DFT results

## Sr3Sc2Ag2O5Se2 (I4/mmm)
PBEsol results
Θ_D (elastic): 370.5 K

## Si₃Sn (Pmmn), -1.5% biaxial strain in the (010) plane
HSE06 results
lattice parameter along the a axis: 3.970 Å
length of lattice vector b: 8.143 Å
cell parameter along the c axis: 5.649 Å
crystal density: 3.691 g/cm3
average nearest-neighbor distance ⟨d_NN⟩: 2.390 Å
minimum first-shell coordination distance d_min of Sn: 2.535 Å

## AuPdRhZr (Pmmm)
r2SCAN results
cell volume per atom: 16.3 Å³/atom

## Ge₂Si₃Sn (I4̄m2)
PET-MAD-S 1.6 (machine-learned potential) results
compression modulus: 71 GPa

## CH₅NO₂ (Pc), at 1 GPa
r2SCAN+D3(BJ) results
lattice parameter along the a axis: 3.501 Å
length of lattice vector b: 4.601 Å
cell parameter along the c axis: 8.939 Å
crystal density: 1.454 g/cm3
average nearest-neighbor distance ⟨d_NN⟩: 1.099 Å
minimum first-shell coordination distance d_min of C: 1.106 Å
experimental value: CH5NO2 (Pc): a = 3.775, b = 4.674, c = 9.095 Å (single crystal, 200 K, single-crystal X-ray diffraction, on the paper's own axes)

## C₃Nb₂V (P4/mmm)
OFR2 results
density of electronic states g(E) within roughly 0.4 eV on either side of the Fermi level: 0.487 states/eV per atom

## IrNi₂Zn₃Zr₃ (P6̄2m)
PBEsol results
room-temperature resistivity: 55.9 μΩ cm

## NSc₂ (P6₃mc)
HSE06 results
density of electronic states g(E) within roughly 0.2 eV on either side of the Fermi level: 0.521 states/eV per atom